Simulation summary

compound	symmetry	case	theory	remark	result	expt.
cubic barium silicide	-	+1% isotropic strain within the (111) plane	DFT-HSE06	-	theoretical minimum direct band gap 0.376 eV; strain-induced change in total energy 2.133 meV atom⁻¹; mean biaxial stress (tension positive) 1.327 GPa	BaSi2 (Pnma): smallest direct gap 1.39 eV (film, 500 nm, 295 K, direct absorption edge from photocurrent spectrum)
monoclinic Ba4MgZn3Al2	Cm, No. 8	-	r2SCAN+SOC	-	theoretical band gap Eg 0.00 eV	-
cubic IrAu3	Pm-3m, No. 221	same cell size and shape as IrPd3	vdW-DF-cx	doubtful	density of states N(E) averaged over approximately EF ± 0.2 eV 0.729 states/eV per atom	-
Cs2CaCl4	I4/mmm	-	DFT-HSE06	-	theoretical minimum direct band gap 6.478 eV	-